compound & symmetry & functional & atomic volume [A^3/atom] & measured \\
\hline
Ti8In2N4SeS & Imm2 & PET-OMAD-S (machine-learned potential) & 13 & - \\
Hg3Zn3S4Te2 & Cm & Stillinger-Weber (force field) & 25 & - \\
ZnSe & Cmc21 & r2SCAN+SOC & 23 & ZnSe (F-43m): volume 22.76 Å³/atom (diffraction) \\
Ba4Pb2Bi5 & P2/m & DFT-r2SCAN & 39 & - \\
Sc2PdCu2 & P4/mbm & DFT-r2SCAN & 17 & - \\
ordered AlP0.25As0.75 & P3m1 & DFT-r2SCAN & 22 & - \\
La2ZnAg7 & Amm2 & DFT-PBEsol & 22 & - \\
CoCuAl5 & R3m & DFT-PBEsol & 14 & - \\
LaPt2SnP & P4/nmm & DFT-r2SCAN & 20 & - \\
ordered LiAl0.5Ga0.5Se0.5Te1.5 & P1 & MACE-MPA-0+D3(BJ) (machine-learned potential) & 27 & - \\
CrIr2Pd & R-3m & DFT-PBEsol & 14 & - \\
ordered Rb0.5K0.5SrBi & P4mm & DFT-r2SCAN & 47 & - \\